DFT results

Within PBEsol, a sheet of GaIn3Al2Se6 (remark: doubtful) is found to have an ionization energy of 6.02 eV.
A sheet of InGaS2 (R3m) (2 layers) was studied in HSE06@PBE (remark: doubtful), where its ionization energy equals 6.82 eV.
Within rev-vdW-DF2, a sheet of tungsten(VI) dioxydibromide (Pmma, #51) (1L) is found to have an ionization energy of 6.93 eV.
A sheet of W3S5Se (Cm, #8) (1L) was studied in LDA (remark: doubtful), where its ionization energy equals 5.68 eV.
Within PBE, the (10-10) face of hexagonal cadmium(II) telluride (film 16.2 angstroms in thickness) is found to have an ionization energy of 5.30 eV. Measurements on CdTe (phase not stated) find an ionisation energy of 5.78 eV (photothreshold).
Within HSE06, a sheet of ordered W0.5Mo0.5Te2 is found to have an ionization energy of 5.11 eV.
Within PBE+D3, a sheet of GaInSSe (R3m, #160) (1L) (remark: doubtful) is found to have an ionization energy of 6.34 eV.
The (11-20) face of Ge2Sn (P-3m1, #164) (6.3 Å layer with hydrogen surface passivation) was studied in r2SCAN, where its ionization energy equals 4.78 eV.
The (110) face of stishovite (silicon(IV) oxide) (film 14.8 angstroms in thickness) was studied in HSE06@PBE, where its ionization energy equals 9.26 eV. Measurements on SiO2 (amorphous) find an ionisation energy of 9.4 eV.
The (10-10) face of wurtzite aluminium nitride (P6_3mc, #186) (film 8.1 angstroms in thickness) was studied in PBE, where its ionization energy equals 5.63 eV. Experimentally, AlN (P63mc) has an ionisation energy of 9.5 eV (air-exposed epitaxial film, unchanged after sputter and anneal, synchrotron ARUPS).
The (11-20) face of calcium carbodiimide (R-3m, #166) (film 7.4 angstroms in thickness) was studied in revPBE, where its ionization energy equals 4.43 eV.
Within revPBE+D3(BJ), a sheet of hexagonal gallium monosulfide (layer count 3) is found to have an ionization energy of 5.77 eV. Measurements on GaS (P63/mmc) find an ionisation energy of 6.5 eV (ultraviolet photoemission in ultrahigh vacuum).